Simulation summary

Crystal & Space group & Case & Functional & Remark & Result & measured \\
\hline
trigonal NNbTa & P3m1 & neutral Ta monovacancy (VTa), 27-atom cell & DFT (PBEsol) & - & mean radial shift ⟨Δr⟩ of the defect's first neighbours (negative if inward) 0.058 Å; largest host-atom relaxation distance 0.075 Å & - \\
tetragonal CuIn$_{2}$PS$_{2}$ & I$\bar{4}$m2 & (100) surface plane, 8.0 Å film & revPBE & - & conduction band minimum below the vacuum level 4.43 eV & - \\
MgZn3O4 & Pm-3m & - & DFT (PBEsol) & - & orientationally averaged electronic relative permittivity ε$_{r}$,∞ 4.842; n$_{avg}$ (long-wavelength limit, mean over directions) 2.200; birefringence n$_{∥}$ − n$_{⊥}$ relative to the optic axis 0.000 & - \\
TiW & P21/m & (001) surface, 20.5 Å film & r2SCAN meta-GGA & - & vacuum work function 3.42 eV & - \\
Sb2Te3 & R-3m & sheet, 2 layers & r2SCAN meta-GGA & - & conduction band minimum below the vacuum level 4.18 eV & - \\
tetragonal Mo$_{3}$N$_{4}$Ta$_{3}$ & P4mm & O-on-N substitution (ON) (site 4 of 4), 25% O & DFT (PBE) & - & electronic density of states near the Fermi level (within about 0.4 eV) 0.346 states/eV per atom & - \\
NaLiTaNbO6 & R3 & - & DFT-LDA & - & atomic volume 10.9 A^3/atom & - \\
trigonal Pt$_{3}$SSe$_{5}$ & P3m1 & neutral Se-on-S antisite defect (SeS), 36-atom cell & PBE+D3(BJ) & - & electronic density of states near the Fermi level (within about 0.4 eV) 0.245 states/eV per atom & - \\
Zr2Fe & I4/mcm & - & DFT (PBEsol) & - & atomic volume 18.0 A^3/atom & volume = 19.01 Å³/atom (diffraction) \\
CuGaOS & P3m1 & (11-20) surface, 5.2 Å film & DFT (PBEsol) & - & ⟨d$_{NN}$⟩ 2.013 Å; extent of the slab's atomic coordinates along the surface normal 4.533 Å; minimum atomic pair distance r$_{min}$ 1.827 Å & - \\
alpha-ClCs & Pm$\bar{3}$m & (110) surface plane, 5.6 Å film & DFT-LDA & - & calculated minimum direct band gap 4.491 eV & bulk ClCs (Pm-3m): band gap = 8.4 eV (approximate, exciton absorption not clearly separated, optical absorption) \\
monoclinic S$_{2}$Se$_{2}$Ta$_{3}$ & Cm & - & DFT-LDA & doubtful: it includes the strain energy of another functional's geometry & formation enthalpy -0.93 eV atom⁻¹ & - \\
orthorhombic Si$_{2}$TiZr & Pmn2$_{1}$ & - & DFT (PBE) & doubtful: it includes the strain energy of another functional's geometry & formation enthalpy -0.84 eV atom⁻¹ & - \\
rock-salt PbSe & Fm-3m & (110) surface, 6.6 Å film & rVV10 & - & calculated bandgap energy 0.00 eV & bulk PbSe (Fm-3m): band gap = 0.27 eV (powder, diffuse reflectance) \\
cuprite-structure Ag$_{2}$O & - & (111) surface plane, 10.7 Å film & DFT-LDA & - & conduction band minimum below the vacuum level 4.84 eV & - \\
trigonal CrSe$_{2}$Ti & P$\bar{3}$m1 & (11$\bar{2}$0) surface plane, 5.4 Å film & DFT-LDA & - & density of states at the Fermi level 0.538 states/eV per atom; spin polarisation of the electronic states near the Fermi level 33.43 %; highest spin moment of any atom 3.549 μ_B & - \\
rhombohedral GeS$_{4}$Sb$_{2}$ & R3m & neutral Ge-on-Sb antisite defect (GeSb) (site 1 of 2), 28-atom cell, from the pure elements & rVV10 & - & formation enthalpy -0.11 eV & - \\
CTa & - & (001)-oriented film, about 9 Å thick & DFT (PBE) & - & electronic density of states near the Fermi level (within about 0.2 eV) 0.308 states/eV per atom & - \\
monoclinic Br$_{3}$Sb & C2/m & two-dimensional crystal, 1 layer & PBE+D3(BJ) & - & ⟨d$_{NN}$⟩ 2.829 Å; distance between the outermost atomic planes 3.303 Å; unit-cell parameter a 6.993 Å & - \\
orthorhombic Mn$_{2}$SnTi & Ama2 & (100) surface plane, 4.4 Å film & PW91 & doubtful & electronic density of states near the Fermi level (within about 0.2 eV) 0.993 states/eV per atom; spin polarisation of the electronic states near the Fermi level -36.56 %; highest spin moment of any atom 3.107 μ_B & - \\
hexagonal Li$_{5}$Mg & P$\bar{6}$m2 & (11$\bar{2}$0) surface plane, 7.7 Å film & PET-OMAD-S (machine-learned potential) & - & γ$_{surf}$ 0.52 J m-2 & - \\
TiMo₂ReS₈ & Pmm2 & - & r2SCAN+D3(BJ) & - & electronic density of states near the Fermi level (within about 0.4 eV) 0.385 states/eV per atom & - \\
Co2P & Pnma & (001) surface, 13.1 Å film & PET-OMat-S (machine-learned potential) & - & γ$_{surf}$ 1.82 J m-2 & - \\
alpha-CsO$_{4}$Re & - & (001) surface plane, 7.3 Å film & r2SCAN meta-GGA & - & ionisation energy 7.62 eV & - \\
In₂AlGaS₆ & R3 & neutral Al(In) (site 2 of 2), 30-atom cell, from the pure elements & r2SCAN meta-GGA & doubtful: it includes the strain energy of another functional's geometry & formation enthalpy -1.21 eV & - \\
monoclinic Al$_{2}$CoNi & P2$_{1}$ & (100) surface plane, 9.1 Å film & r2SCAN meta-GGA & doubtful: it includes the strain energy of another functional's geometry & γ$_{surf}$ 2.00 J m-2 & - \\
ramsdellite MnO$_{2}$ & Pnma & (100) surface plane, 4.5 Å film & MACE-MPA-0 (machine-learned potential) & not the ground state & γ$_{surf}$ 0.90 J m-2 & - \\
Al4SiO8 & C2/m & - & DFT-LDA & - & effective mass of electrons 0.40 m_0 & - \\
orthorhombic HfSi$_{2}$Ti & Pmc2$_{1}$ & (010) surface plane, 10.2 Å film & r2SCAN meta-GGA & - & electronic density of states near the Fermi level (within about 0.2 eV) 0.627 states/eV per atom & - \\
tetragonal Hg$_{2}$Pt & P4/mmm & Co-on-Pt substitution (CoPt), 1 in 8 & DFT (PBEsol) & doubtful & electronic density of states near the Fermi level (within about 0.4 eV) 0.389 states/eV per atom & - \\
cubic AsIn$_{2}$P & P2$_{1}$3 & (001) surface plane, 7.4 Å film & HSE06 hybrid DFT & doubtful: the cells may differ in a second way, such as a distortion that only some of them made, so their differences needn't come from the stated change & ionisation energy 5.66 eV & - \\
monoclinic As$_{4}$S$_{3}$Se$_{3}$ & Cm & two-dimensional crystal, 2 layers & PBE+D3(BJ) & doubtful & ionisation energy 5.32 eV & - \\